First-principles data

Within SCAN+rVV10, Ge2Si3C2 (#160) is found to have a D(E) averaged from about 0.4 eV below to about 0.4 eV above E_F of 0.126 states/eV per atom. Within LDA, MgNbPt2 (#65) is found to have a volume per atom of 15.3 Å^3/atom. Cu3TaS2Te2 (Cmm2) (at 6 GPa) was studied in r2SCAN (remark: without LO-TO splitting), where its top zone-centre optical mode equals 406 1/cm. Within HSE06, AlGaN2 (P-4m2) is found to have a theoretical band gap E_g of 4.08 eV. Ba2CdSe2F2 (#115) was studied in DD-r2SCANH, where its theoretical band gap E_g equals 3.74 eV. Within LDA, MgCdSi2P4 (#82) is found to have a longitudinal acoustic velocity (polycrystalline average) of 6.465 km s⁻¹, a polycrystalline transverse sound velocity of 3.442 km s⁻¹ and a Debye temperature from elastic constants of 419.4 K. CaPdO3 (P6322) was studied in LDA, where its volume per atom equals 12.9 Å^3/atom. Within vdW-DF-cx, SnSe2 (#166) (remark: doubtful: the gap is so narrow that the bands may be crossed or inverted) is found to have a theoretical smallest direct gap of 0.351 eV. Experiment gives SnSe2 (P-3m1) a smallest direct gap of 1.62 eV (optical measurement). MgCdZnO3 (Cm) was studied in PBEsol, where its volume per atom equals 13.1 Å^3/atom. rock-salt CaO (Fm-3m) (+2% biaxial strain in the (110) plane) was studied in PBEsol, where its theoretical band gap E_g equals 3.45 eV. Experiment gives unstrained CaO (rocksalt, Fm-3m) a band gap of 6.9 eV. CrN2 (#187) was studied in BEEF-vdW, where its volume per atom equals 8.0 Å^3/atom. Within r2SCAN-L, half-Heusler TiCoSb (#216) (uniaxial strain ε = -1% along [110]) is found to have a volume per atom of 16.7 Å^3/atom. Within DD-RSH-CAM, GeS2 (#137) (shear strain of +2.4% between the [100] and [001] directions) is found to have a theoretical band gap E_g of 2.77 eV. In the lab, unstrained GeS2 (phase not stated) shows a band gap of 3.4 eV. AlCoB (#129) was studied in r2SCAN, where its bulk resistivity × MFP, c direction equals 11.07 10⁻¹⁶ Ω m². SnWS3Se (P3m1) was studied in LAK (remark: doubtful: it includes the strain energy of another functional's geometry), where its E_form equals -0.35 eV atom⁻¹. Within r2SCAN, wurtzite AlP (#186) (biaxial ε_∥ = +1.6%, (0001) plane) is found to have a relative change in the (0001) interplanar spacing of -0.722 %.